Computed values

formula & symmetry & case & method & remark & result & observed \\
\hline
Na3H2I & Immm & (100) surface, 8.6 Å film & WC & doubtful: it includes the strain energy of another functional's geometry & E_surf 0.27 J/m^2 & - \\
BaAg2SiSe2Te2 & C2 & As-on-Se substitution (As(Se)), 1 out of 8 & optB86b-vdW & - & calculated largest gap near E_F 0.532 eV; calculated E_LUMO − E_HOMO 0.000 eV & - \\
PuTe & Fm-3m & - & GGA-PBEsol & - & V/N 29.4 Å³ per atom & volume 29.09 Å³/atom (diffraction) \\
Sr2CaIr & Pnma & neutral vacancy on the Ir sublattice (V(Ir)), 32-atom cell, μ_i = μ_i(pure element) & PET-OMat-S (machine-learned potential) & - & defect formation energy 0.83 eV & - \\
Mn3B2 & P4/mbm & (101) face, film 7.7 angstroms in thickness & GGA-PBEsol & - & workfunction 4.32 eV & - \\
KCN4HO5 & Cc & neutral vacancy on the N sublattice (V(N)) (site 3 of 4), 24-atom supercell & HSE06 hybrid DFT & - & calculated E_LUMO − E_HOMO 3.185 eV; net μ_spin per cell 1 μ_B; maximum local spin moment 0.356 μ_B & - \\
Zr2PtGa2 & P4/mbm & - & r2SCAN meta-GGA & - & average DOS within approximately ±0.2 eV of the Fermi level 0.310 states/eV per atom & - \\
Rb2TcCl6 & Fm-3m & neutral vacancy on the Cl sublattice (V(Cl)), 36-atom cell, μ_i = μ_i(pure element) & PET-OMat-S (machine-learned potential) & - & defect formation energy 2.26 eV & - \\